Calculations on HgAsSe2 (R-3m) with PET-OMat-S (machine-learned potential) yield a min. optical phonon freq. at Γ (imag. as negative) of 52.10 cm-1.
With PBEsol, we obtain for InGaAl4N6 (Cm) (-1.5% uniaxial strain along [010]) a conduction-band effective mass of 0.25 mₑ.
With r2SCAN, we obtain for GaNiPtFe (F-43m) a magnetic moment of 0.9 Bohr magnetons per atom.
In experiments on SnGaSr (P63/mmc), the volume is 27.91 Å³/atom (diffraction). Calculations on SnGaSr (P63/mmc) with vdW-DF-C09 yield a cell volume per atom of 28 Å3/atom.
Calculations on B6N5P (R3) (-3.6% (0001) biaxial strain) with PBE yield a conduction-band effective mass of 0.40 mₑ.
With PBE+D3(BJ), we obtain for AlB2N3 (Cm) a calculated smallest direct gap of 2.279 eV.
Calculations on PbSi3C2Ge2 (Cm) with GFN1-xTB (tight binding) yield a N(E) within ~0.2 eV of EF of 0.190 states/eV per atom.
Experiment gives Ni3TeO6 (R3) a = 5.106, c = 13.762 Å (295 K, X-ray powder diffraction). With r2SCAN, we obtain for Ni3TeO6 (R3) (no spin) (remark: doubtful) a unit-cell parameter a of 5.095 angstrom and a unit-cell edge length c of 13.63 angstrom.